First-principles data

Compound & Space group & Case & Theory & Volume [Å³/atom] & experiment \\
\hline
WSeTe & C2/m, monoclinic & -1% isotropic strain within the (100) plane & rVV10 & 24.4 & - \\
TaW$_{3}$Mo$_{4}$ & Pmmm, orthorhombic & -1.5% isotropic strain within the (100) plane & HSE06 & 15.5 & - \\
KCuCl$_{2}$ & R$\bar{3}$m, rhombohedral & - & GGA-PBEsol & 35.3 & - \\
TiAsTe & C2/m & - & BEEF-vdW & 20.8 & TiAsTe (Immm): volume = 20.00 Å³/atom (153 K, diffraction) \\
Hf5Co3 & P4/mmm & - & vdW-DF-cx & 16.6 & - \\
Li3LaAs2 & P-3m1 & - & LAK & 19.8 & - \\
BaMnSnSb & Cmcm & - & MACE-MPA-0 (machine-learned potential) & 29.1 & - \\
Sr$_{6}$S$_{5}$Se & C2/m, monoclinic & +2.25% isotropic strain within the (001) plane & GGA-PBEsol & 27.8 & - \\
Al$_{5}$P$_{2}$As$_{2}$Sb & R3m, rhombohedral & P = 1.5 GPa & GFN1-xTB (tight binding) & 21.6 & - \\
SrP & Immm, orthorhombic & - & PET-OMat-S (machine-learned potential) & 30.3 & SrP (P-62m): volume = 28.14 Å³/atom (diffraction) \\
Ta$_{2}$WSnS$_{8}$ & P3m1, trigonal & - & r²SCAN+rVV10 & 19.9 & - \\
chalcopyrite zinc tin nitride & - & P = 2.5 GPa & r²SCAN & 13.3 & - \\
Mg2HfTiO6 & R3 & +1.5% uniaxial strain along [0001] & r²SCAN & 10.8 & - \\
Pd$_{4}$AuSn & C2, monoclinic & - & PET-OMat-S (machine-learned potential) & 16.6 & - \\
ZrTaHf$_{2}$ & Fm$\bar{3}$m, cubic & - & SCAN & 20.3 & - \\
ZrNiCuSi$_{2}$ & I$\bar{4}$m2, tetragonal & - & r²SCAN & 13.9 & - \\
Ga2NSb & Pmc21 & -2.4% uniaxial strain along [100] & PET-OMat-S (machine-learned potential) & 19.2 & - \\
Hf$_{4}$PbGeAs$_{6}$ & I$\bar{4}$2m, tetragonal & - & GGA-PBEsol & 19.3 & - \\
AlIn3N2PAs & P1 & - & r²SCAN & 19.0 & - \\
zinc monoselenide (ZnSe) & P6$_{3}$/mmc, hexagonal & - & r²SCAN & 19.0 & ZnSe (F-43m): volume = 22.55 Å³/atom (diffraction) \\
BaMgAg$_{2}$Si & I$\bar{4}$m2, tetragonal & - & HSE06 & 24.1 & - \\
Ti$_{2}$FeH$_{2}$ & I4/mmm, tetragonal & - & GGA-PBEsol & 9.2 & - \\
Cu$_{2}$GaAlO$_{4}$ & Pmma, orthorhombic & - & r²SCAN+D3(BJ)-ATM & 10.3 & - \\
V$_{3}$Al & Pm$\bar{3}$n, cubic & +1.5% axial strain in the [110] direction & GGA-PBEsol & 13.4 & - \\
ordered Mg$_{0.25}$Hg$_{0.75}$Te & P$\bar{4}$m2, tetragonal & - & GGA-PBEsol & 34.3 & - \\
VFeP & P63/mmc & - & HSE06 & 11.0 & - \\
wurtzite beryllium monosulfide & - & P = 1.5 GPa & r²SCAN & 14.3 & - \\
Sc$_{2}$RhPt & P4/mmm, tetragonal & - & LDA & 16.3 & - \\
carborundum (SiC) & Amm2, orthorhombic & - & GFN1-xTB (tight binding) & 11.4 & SiC (R3m): volume = 10.36 Å³/atom (diffraction) \\
Mg$_{3}$ZrSc$_{2}$Pd$_{6}$ & Immm, orthorhombic & - & HSE06 & 17.1 & - \\
Be$_{3}$Hg$_{2}$Se$_{3}$Te$_{2}$ & Cm, monoclinic & - & HSE06 & 23.4 & - \\
Ga3AlBAs5 & R3m & - & HISS+SOC & 20.7 & - \\